Simulation summary

According to r²SCAN, PbTiS3 (space group Pm-3m) (at 1.5 GPa) has a density of states N(E) averaged over approximately EF ± 0.2 eV of 0.213 states/eV per atom. At the PBE+D3(BJ) level, B2Te5 (space group I4/m) shows a theoretical smallest valence-to-conduction band gap at the same k-point of 1.109 eV. According to r²SCAN+rVV10, Sn2Ge3 (space group Cm) (+2.25% biaxial strain in the (001) plane) has a density of states N(E) averaged over approximately EF ± 0.2 eV of 0.039 states/eV per atom. According to GGA-PBE, SnWS5 (space group I4mm) has a crystal density of 3.239 g/cc, an average nearest-neighbor distance ⟨dNN⟩ of 2.333 Å, a unit-cell edge length a of 6.024 Å, a c lattice constant of 13.08 Å and a mean S-site bond distance (CN = 2) of 2.600 Å. At the CHGNet 0.3.0 (machine-learned potential) level, bcc Ti shows a volume per atom of 17.5 Å^3/atom. Experiment gives it a volume of 17.68 Å³/atom (298 K, diffraction). According to DFT-LDA, YNi3 (space group Pm-3m) has a density of states N(E) averaged over approximately EF ± 0.2 eV of 1.062 states/eV per atom, a ⟨vF⟩ of 2.126 10⁵ m/s and a largest on-site spin moment of 0.000 Bohr magnetons. As measured, YNi3 (R-3m) has an ordered moment of 0.073 μB (for Ni, neutron diffraction). According to LDA (VWN), TiCoMoAl (space group F-43m) has a density of states N(E) averaged over approximately EF ± 0.2 eV of 1.360 states/eV per atom, a DOS spin polarization near EF of -6.40 % and a largest on-site spin moment of 1.145 Bohr magnetons. According to SCAN, NaAlTe2 (space group I4/mcm) (+4.5% uniaxial strain along [100]) (remark: doubtful) has a directional harmonic mean hole mass ⟨1/mh*⟩⁻¹ of 0.724 mₑ. At the PET-OMAD-S (machine-learned potential) level, Hf2ZrTiN4 (space group Cm) (+1.5% biaxial strain in the (010) plane) shows an energy difference ΔE with respect to the unstrained lattice of 6.907 meV/atom and a direction-averaged in-plane stress σip (positive for tension) of 6.637 GPa. According to DFT-LDA, IrWO5 (space group Amm2) has a volume per atom of 12.7 Å^3/atom. At the GGA-PBEsol level, IrCo2 (space group P-3m1) (+2.4% uniaxial strain along [0001]) (remark: not the ground state) shows a density of states N(E) averaged over approximately EF ± 0.2 eV of 1.312 states/eV per atom, a ⟨vF⟩ of 3.082 10⁵ m/s, a DOS spin polarization near EF of -21.74 %, a largest on-site spin moment of 1.677 Bohr magnetons, an energy difference ΔE with respect to the unstrained lattice of 8.383 meV/atom and a tension-positive uniaxial stress of 9.353 GPa. According to GGA-PBEsol, Pt2BeAg (space group Fm-3m) has a crystal density of 15.11 g/cc, an average nearest-neighbor distance ⟨dNN⟩ of 2.626 Å, a unit-cell edge length a of 6.063 Å and a mean Ag-site bond distance (CN = 8) of 2.626 Å.